DFT results

With r2SCAN with HSE06 band edges, we obtain for a vacant O site in monoclinic YTa3O9 (P21/m, #11) (atomic position 2e: 0.1, 0.25, 0.98) (remark: further charges may be stable; By its imaginary polar vibration the perfect crystal would distort at 0 K, and these numbers are for the undistorted form) a number of unpaired electrons in the +2 charge state of 0.00 and a number of unpaired electrons in the +1 charge state of 1.
With r²SCAN, we obtain for a (0001)-oriented trigonal LaAlSi2 surface (P-3m1, #164) (outermost layer Al, subsurface Si) a surface energy of 0.9 J/m².
With r²SCAN, we obtain for a (10-11)-oriented hexagonal LiMg4Ru2H13 surface (P63/mmc, #194) (outermost layer MgH, subsurface MgH3, from the bulk band edges) an E_vac − E_CBM of 2.2 eV.
With r2SCAN with HSE06 band edges, we obtain for substitutional Cl on the O site in Gd2S3-type Y2O3 (Pnma, #62) (4c site at fractional coordinates (0.03, 0.25, 0.39), growth optimized for forming this defect) a ΔEf(q = +1) with the Fermi energy at the VBM of -1.69 eV and a ΔEf(q = 0) with the Fermi energy at the VBM of 2.57 eV.
With r2SCAN with HSE06 band edges, we obtain for substitutional Al on the Ga site in GaAs (growth conditions giving the lowest defect formation energy) a formation energy ΔEf with the Fermi level at the center of the bandgap of 0.03 eV.
Calculations on a (10-11)-oriented rhombohedral Mg3Ga2S6 surface (R3, #146) (outermost layer a half-occupied layer of Ga, subsurface S, from the bulk band edges) with r²SCAN yield an ionization energy of 6.8 eV.
Calculations on a (010)-oriented orthorhombic La2Al3Ge4 surface (Cmce, #64) (outermost layer a half-occupied layer of Al, subsurface Ge) with r²SCAN yield a mean in-plane tensile surface stress of 1.0 N/m.
Calculations on an O self-interstitial in orthorhombic PrBO3 (Pnma, #62) with r2SCAN with HSE06 band edges (remark: further charges may be stable) yield a ZPL energy for electron capture by the 0 charge state of 3.65 eV and a Franck-Condon shift dFC for capture of an electron by a center of charge 0 of 3.81 eV.
With r2SCAN with HSE06 band edges, we obtain for a vacant O site in layered perovskite Ca3Ti2O7 (4a site at x = 0, y = 0.32, z = 0.55, growth conditions giving the lowest defect formation energy) (remark: further charges may be stable) a ΔEf(q = +2) with the Fermi energy at the VBM of -7.07 eV, a ΔEf(q = +1) with the Fermi energy at the VBM of -3.02 eV and a ΔEf(q = 0) with the Fermi energy at the VBM of 1.04 eV.
Calculations on a self-trapped hole polaron in hexagonal SrSnSi3O9 (P-6c2, #188) with r²SCAN yield an energy gain upon self-trapping of 0.76 eV, a trap level above the valence band edge of 2.11 eV, a distortion energy E_dist of 1.35 eV and a hopping barrier of 0.22 eV.
Calculations on a vacant C site in monoclinic C6H5Cl2NaO4S (P21/c, #14) (atomic position 4e: 0.42, 0.07, 0.75) with HSE yield a transition level ε(+/0) measured from the VBM of 0.19 eV and a transition level ε(+/0) measured down from the CBM of 4.60 eV.
With r2SCAN+rVV10 with HSE06 band edges, we obtain for Se on As's site in wurtzite InAs (P63mc) a transition level ε(+/0) measured from the VBM of 0.46 eV and a transition level ε(+/0) measured down from the CBM of 0.00 eV.
Calculations on Cu on Ti's site in rhombohedral BaTiO3 (R3m) with HSE (remark: further charges may be stable) yield a FWHM at room temperature of the luminescence from hole capture by a centre of charge -3 of 0.62 eV.
Calculations on a vacant Ge site in monoclinic Zn2Ge2AsP3 (C2, #5) with HSE yield a transition level ε(+/0) measured from the VBM of 0.15 eV, a transition level ε(+/0) measured down from the CBM of 1.65 eV, a transition level ε(0/2-) measured from the VBM of 1.52 eV, a transition level ε(0/2-) measured down from the CBM of 0.28 eV, a transition level ε(2-/4-) measured from the VBM of 1.74 eV and a transition level ε(2-/4-) measured down from the CBM of 0.06 eV.
Calculations on monoclinic SrPb2O2Cl2 (C2/m, #12) with r2SCAN+rVV10 yield a mean atomic volume of 24 Å³ per atom.
Calculations on substitutional Eu on the La site in orthorhombic LaMg2NbN4 (Pmn21, #31) with r2SCAN with HSE06 band edges yield a ZPL for capture of a valence-band hole (initial charge state -1) of 2.07 eV, a relaxation energy for hole capture in charge state -1 of 0.37 eV, a mean phonon energy of the q → q + 1 hole-capture transition with q = -1 of 63 meV, a Huang–Rhys factor S (lower bound, hole capture, q = -1) of 5.9, a ΔEb (classical, nonradiative hole capture, q = -1) of 1.96 eV and a photoluminescence peak energy for radiative recombination of a valence-band hole with the defect in charge state -1 of 1.70 eV.
With r2SCAN+rVV10, we obtain for a (01-18)-oriented rhombohedral Ge3As2Se6 surface (R-3m, #166) (outermost layer a half-occupied layer of Ge, subsurface Se, Ge, Se and As, from the bulk band edges) an E_vac − E_CBM of 4.3 eV.
Calculations on the complex formed by substitutional Si on the Ga site and a vacant In site in monoclinic InGaZnO4 (P2/m, #10) (alloy with ordered site occupancy) with HSE (remark: Si_Ga–v_In(+1) can rearrange into a lower defect; the host may rearrange around Si_Ga–v_In(+1); Si_Ga–v_In can rearrange into a lower defect; the host may rearrange around v_In(0)) yield a binding energy ((Si_Ga–Va_In)[+] from Si_Ga[+] + Va_In[0], energy cost of separating the pair) of 0.34 eV.
Calculations on migration of the S_Si–Va_Si pair in Si (q=0) with CCSD(T) embedded in RPA+ (remark: By r2SCAN's final energies the form with 2 unpaired electrons is 0.03 eV lower, but its own barrier failed a test; By HSE06's final energies the form with 2 unpaired electrons is 0.12 eV lower, but its own barrier failed a test; HSE06's gap at that k-point is only 0.24 eV in one structure, and the RPA is unsure at small gaps; HSE06's own value at that k-point differs by 0.47 eV from that with the cell's usual sampling, so the defect's levels disperse or its state differs; The program warned of excitonic_instability and gap_may_close; this method missed its lab check) yield an energy barrier for migration in three dimensions of 1.78 eV.
Calculations on substitutional P on the S site in orthorhombic GeAsS (Pnna, #52) with r2SCAN+rVV10 with HSE06 band edges yield a number of unpaired electrons in the +1 charge state of 0.00, a number of unpaired electrons in the 0 charge state of 1 and a number of unpaired electrons in the -1 charge state of 0.00.
Calculations on monoclinic K2ZrGe2O7 (C2/c, #15) with r2SCAN with HSE06 band edges yield an n-type pinning energy below the conduction band minimum of 0.99 eV.
Calculations on the (10-10) surface of Nb3AlC2 (P63/mmc) (ending in 0.5 Al (out of NbAl) over Nb (out of NbC), C (out of NbC), NbAl0.5 (out of NbAl) and NbC) with r²SCAN yield an outward displacement of the outermost Al atoms relative to the slab centre of -0.24 Å.
Calculations on substitutional La on the Sr site in double perovskite Sr2MgMoO6 (I4/m, #87) with r2SCAN with HSE06 band edges (remark: further charges may be stable; Its formation energy is below zero at every Fermi level, so either the crystal takes up this defect in bulk, or a competing phase that would limit it isn't listed) yield a FWHM at room temperature of the luminescence from hole capture by a centre of charge 0 of 0.60 eV.
With r2SCAN with HSE06 band edges, we obtain for Si on As's site in CaMg(AsO4)F (C2/c) (remark: further charges may be stable) a number of unpaired electrons in the 0 charge state of 1 and a number of unpaired electrons in the -1 charge state of 0.00.
With r²SCAN, we obtain for a (221)-oriented cubic LaGaO3 surface (Pm-3m, #221) (outermost layer a half-occupied layer of GaO2, subsurface LaO, from the bulk band edges) an ionization energy of 5.7 eV.
Calculations on cubic CaIn2O4 (Fd-3m, #227) with r²SCAN yield a calculated minimum direct energy gap of 2.64 eV. As measured, CaIn2O4 (orthorhombic, Pnma) has a band gap of 3.88 eV (powder, diffuse reflectance).
Calculations on a (111)-oriented rock-salt ScSe surface (Fm-3m, #225) (outermost layer a half-occupied layer of Se, subsurface Sc) with r²SCAN yield a mean in-plane tensile surface stress of 1.5 N/m.
With DD-RSH-CAM, we obtain for substitutional B on the N site in β-Si3N4 (Wyckoff 2c, x = 1/3, y = 2/3, z = 0.25) a transition level ε(-/2-) measured from the VBM of 5.63 eV and a transition level ε(-/2-) measured down from the CBM of 1.28 eV.
With r2SCAN+rVV10, we obtain for a (110)-oriented B1 LaSb surface (outermost layer LaSb, subsurface LaSb) a mean in-plane tensile surface stress of 0.8 N/m.
Calculations on a (100)-oriented Th3P4-type Nd3S4 surface (outermost layer a half-occupied layer of S, subsurface Nd) with r²SCAN yield a vacuum work function of 2.9 eV.
With r²SCAN, we obtain for the (001) surface of Ba3Ge2B6O16 (P-1) (ending in O over Ge, O, O and O) a surface energy of 1.4 J/m².
Calculations on a (101)-oriented monoclinic CsNb(PO4)2 surface (C2/m, #12) (outermost layer O, subsurface O and 2 O) with r²SCAN yield an outward displacement of the outermost O atoms relative to the slab centre of -0.27 Å.